DFT results

Calculations on hexagonal Zr5Ta in P-62m with HSE06 (remark: doubtful: it includes the strain energy of another functional's geometry) yield a ΔH_f of 0.10 eV/atom.

With SevenNet-l3i5+D3(BJ) (machine-learned potential), we obtain for triclinic C20H10Cl8O4 in P-1 a ΔH_f of -0.26 eV/atom.

Calculations on hexagonal TiNbMo2S8 in P-6m2 with r2SCAN+D3(BJ) yield a ΔH_f of -1.18 eV/atom.

Calculations on FeCo4Pt in F-43m with MACE-MPA-0 (machine-learned potential) yield a ΔH_f of 0.01 eV/atom.

Calculations on tetragonal Fe6ZnGe in P4/mmm with r2SCAN yield a ΔH_f of -0.05 eV/atom.

With HSE06, we obtain for tetragonal Pb3Sc2O6 in I4/mmm a ΔH_f of -2.07 eV/atom.

With r2SCAN+rVV10, we obtain for orthorhombic NbCr3C4 in Fmm2 (remark: doubtful: it includes the strain energy of another functional's geometry) a ΔH_f of 0.03 eV/atom.

With WC, we obtain for rhombohedral SrNi4O8 in R-3m (remark: doubtful: it includes the strain energy of another functional's geometry) a ΔH_f of -1.27 eV/atom.

With PBEsol, we obtain for rhombohedral LaPt4CuGa2 in R-3m a ΔH_f of -0.70 eV/atom.

With AM05, we obtain for trigonal InAl2N2As in P3m1 (remark: doubtful: it includes the strain energy of another functional's geometry) a ΔH_f of -0.36 eV/atom.

Calculations on hexagonal Zr6RuTeSe in P-6 with HSE06 yield a ΔH_f of -0.77 eV/atom.

With HSE06, we obtain for tetragonal TiCr5Al2 in P-4m2 (remark: doubtful: it includes the strain energy of another functional's geometry) a ΔH_f of 0.65 eV/atom.

With LDA, we obtain for GeSe in Pmma a ΔH_f of -0.11 eV/atom. In experiments on GeSe (Pnma), the formation enthalpy is -50.3 kJ/mol (298.15 K, fluorine combustion calorimetry).

Calculations on rhombohedral AuAlS2 in R3m with PET-MAD-S 1.6 (machine-learned potential) yield a ΔH_f of -0.70 eV/atom.

Calculations on corundum-type Mg4Nb2O9 with PBEsol yield a ΔH_f of -2.82 eV/atom. In the lab, it shows a formation enthalpy of -3.057 eV/atom (powder, DSC heat of reaction of MgO with Nb2O5).

With HSE06, we obtain for trigonal In2AlPAs2 in P-3m1 (remark: doubtful: it includes the strain energy of another functional's geometry) a ΔH_f of -0.13 eV/atom.

Calculations on Lu2SnTe in I-42d with MS2 (remark: doubtful: it includes the strain energy of another functional's geometry) yield a ΔH_f of -0.33 eV/atom.

With HSE06, we obtain for trigonal In2Al4As5P in P3m1 a ΔH_f of -0.52 eV/atom.

With r2SCAN, we obtain for In3AlP2Sb2 in Pm a ΔH_f of -0.25 eV/atom.

Calculations on tetragonal Ca3Hf2Se7 in I4/mmm with LDA (remark: doubtful: it includes the strain energy of another functional's geometry) yield a ΔH_f of -1.45 eV/atom.

With MACE-MPA-0 (machine-learned potential), we obtain for tetragonal Nb4MnCrB4 in P4/m a ΔH_f of -0.67 eV/atom.

With HSE06, we obtain for orthorhombic TiNi5 in Cmmm a ΔH_f of -0.17 eV/atom.

With r2SCAN, we obtain for rhombohedral Pt3Ag5 in R-3m a ΔH_f of -0.05 eV/atom.

Calculations on TaCo3Al2 in P4/mmm with TM yield a ΔH_f of -0.46 eV/atom.